| Compound | Symmetry | System | Theory | Remark | Result | experimental value |
|---|---|---|---|---|---|---|
| InGa2AlO6 | R3 | - | PBE | - | atomic volume 10.4 Å³ per atom | - |
| tetragonal iron (Fe) | I4/mmm, tetragonal | uniaxial [001] strain of +1.2% | EAM (force field) | - | Γ-point frequency of the computational cell's topmost phonon branch 252.7 cm-1 | - |
| rutile niobium dioxide | P42/mnm, tetragonal | - | RPBE | - | Fermi-level density of states 0.526 states/eV per atom | - |
| trigonal WZrSeTe3 | P3m1, trigonal | uniaxial [1-100] strain of -0.75% | rev-vdW-DF2 | - | lattice parameter a 3.638 Å; unit-cell edge length c 13.77 Å; crystal density 7.711 g/cm^3; mean nearest-neighbour distance 2.748 Å; distance from tellurium to the closest atom in its first coordination shell 2.752 Å; longest Te bond length in the first coordination shell 2.917 Å | - |
| Ruddlesden-Popper La2CoO4 | I4/mmm, tetragonal | - | PBE | - | atomic volume 13.5 Å³ per atom | La2CoO4 (Cmce): volume = 13.50 Å³/atom (diffraction) |
| monoclinic NbTiSi4 | C2/m, monoclinic | - | PBE | doubtful: it includes the strain energy of another functional's geometry | enthalpy of formation -0.47 eV per atom | - |
| orthorhombic cadmium stannate (Cd2SnO4) | Pbam, orthorhombic | - | r2SCAN+rVV10 | doubtful: it includes the strain energy of another functional's geometry | energy relative to the Imma phase -43.45 meV per atom | - |
| SnClF | P63/mmc | - | MACE-MPA-0 (machine-learned potential) | - | atomic volume 32.0 Å³ per atom | SnClF (Pnma): volume = 22.59 Å³/atom (diffraction) |
| tetragonal ordered In0.5Ga0.5N | I-42d, tetragonal | - | PBE | - | atomic volume 13.8 Å³ per atom | - |
| monoclinic InGaAl2O6 | Cm, monoclinic | (010) biaxial strain, ε_∥ = -3%, ε_⊥ = 0 | PBEsol | - | mean nearest-neighbour distance 1.800 Å; distance from gallium to the closest atom in its first coordination shell 1.926 Å; longest Ga bond length in the first coordination shell 2.067 Å | - |
| beta-bismuth monoiodide | C2/m, monoclinic | (100)-plane biaxial strain: -0.5% | r2SCAN+D3(BJ) | - | longest I bond length in the first coordination shell 3.123 Å | - |
| hexagonal Zr4Al3C6 | P63/mmc, hexagonal | +2.4% shear, axes [0001] and [11-20] | PBEsol | - | mean nearest-neighbour distance 2.152 Å; distance from aluminum to the closest atom in its first coordination shell 1.923 Å; longest Al bond length in the first coordination shell 2.056 Å | - |